Q: What does r2SCAN give for Co$_8$CuLi$_7$C$_{32}$O$_{32}$ in R3m?
A: The magnetization M is 0.0 μB/atom.

Task: estimate the r2SCAN+rVV10 result for ZnSeO$_3$ in Pnma.
Answer: magnetization M 0.0 μB/atom

Task: estimate the HSE06 result for ThSiO$_4$ in I4$_1$/a.
Answer: computed band gap 6.8 eV

Q: What does r2SCAN+rVV10 give for chalcopyrite ZnSnP2 in I-42d?
A: The density is 4.57 g/cm³, the energy relative to the most stable decomposition products is -32 meV atom⁻¹ and the cohesive energy is 3.33 eV per atom.
When ZnSnP2 (I-42d) is measured, the density is 4.527 g/cm³ (chalcopyrite, X-ray).

Task: estimate the HSE06 result for Cd$_2$HoNaO$_4$ in Cmmm (remark: 4f levels left out).
Answer: computed band gap 1.9 eV

Q: What does r2SCAN give for GaCo$_4$Fe$_7$ in P4/mmm?
A: The cell volume per atom is 12 Å3/atom.

Q: What does r2SCAN give for CoFe$_4$Sb$_2$Te$_2$ in Cm?
A: The formation enthalpy is 0.0 eV per atom.

Task: estimate the r2SCAN, against HSE06's band edges result for the copper interstitial (Cu$_{\mathrm{i}}$) in Al$_2$Mg$_2$O$_5$ in C2/m.
Answer: donor CTL below the CB minimum 1.09 eV, acceptor ionization energy 5.08 eV and depth ΔE of the deepest defect level from the closer of E$_c$ and E$_v$ 1.72 eV

Q: What does HSE06 give for Ga$_7$Ag$_8$GdO$_8$S$_8$ in P1?
A: The computed E$_g$ (direct) is 1.61 eV.

Task: estimate the r2SCAN result for LaBaSiN$_3$ in Cmce.
Answer: formation enthalpy -1.5 eV per atom

Task: estimate the r2SCAN result for Nb$_4$Ti$_2$CaN$_{10}$ in P2$_1$/m.
Answer: cell volume per atom 12 Å3/atom

Task: estimate the r2SCAN result for A15 AuZr$_3$(110) surface.
Answer: surface energy γ 2.0 J/m²

Q: What does HSEsol give for MgSe in P6$_3$/mmc?
A: The magnetization M is 0.0 μB/atom.

Task: estimate the r2SCAN result for ZrSc$_3$P$_4$ in Pm$\bar{3}$m.
Answer: density 3.90 g/cm³, energy relative to the most stable decomposition products -1 meV atom⁻¹, cohesive energy 5.59 eV per atom and DOS(E$_F$) 0.21 per eV per atom

Q: What does r2SCAN+D4 give for GeSeS in Pc?
A: The computed E$_g$ (direct) is 2.27 eV.

Task: estimate the r2SCAN result for Ni$_3$LaGe$_3$(11$\bar{4}$) surface in C2/m (spin polarisation off).
Answer: work function 4.2 eV

Task: estimate the r2SCAN result for L12 SnPt$_3$ in Pm$\bar{3}$m.
Answer: formation enthalpy -0.4 eV per atom
In the lab, SnPt3 (Pm-3m) shows a formation enthalpy of -200 kJ/mol (give or take 0.022, at 298 K, by direct calorimetry).

Task: estimate the r2SCAN+rVV10 result for InMg$_2$LiO$_4$ in Cmmm.
Answer: shear modulus μ 92 GPa and E 226 GPa

Task: estimate the r2SCAN result for the (120) surface of AgAlS2 in Pna21 (remark: on (120), next to Al and S).
Answer: H$_2$ dissociation barrier starting from the gas-phase molecule at the r2SCAN level 0.67 eV, H$_2$ dissociation barrier relative to the adsorbed molecule at the r2SCAN level 0.76 eV, r2SCAN TS energy for H$_2$ dissociation relative to the gas-phase molecule and clean surface 0.67 eV and dissociative chemisorption energy of H$_2$ with fragments on neighbouring sites at the r²SCAN level 0.07 eV

Task: estimate the r2SCAN+rVV10 result for KBi2 in Cmcm.
Answer: formation enthalpy -0.2 eV per atom

Q: What does HSE06 give for GaBeAsTe in R3m?
A: The computed band gap is 1.7 eV.

Q: What does r2SCAN+rVV10 give for Pd$_2$Ca$_2$Ge in Cmce?
A: The density is 5.77 g/cm³, the energy relative to the most stable decomposition products is 20 meV atom⁻¹, the cohesive energy is 4.26 eV per atom and the DOS(E$_F$) is 0.31 per eV per atom.

Task: estimate the r2SCAN+rVV10 result for ZrBaSe$_3$(101) surface in Pnma (against: TiO2).
Answer: semilocal ionisation potential IP = E$_{vac}$ − E$_V$ 5.05 eV and χ (semilocal DFT) 4.45 eV

Task: estimate the r2SCAN+rVV10 result for HfPtSn in F-43m.
Answer: incompressibility 158 GPa